Computed values

| formula | space group | case | method | result | experiment |
|---|---|---|---|---|---|
| Zr2CS MAX phase | P6_3/mmc | - | DFT-PBEsol | a-axis lattice constant 3.388 Å; unit cell dimension c 12.11 Å | a = 3.41, c = 12.148 Å (powder XRD) |
| rhombohedral AlBNAs(11-20) | R3m | 6.5 Å film | DFT-PBEsol | electron affinity 3.87 eV | - |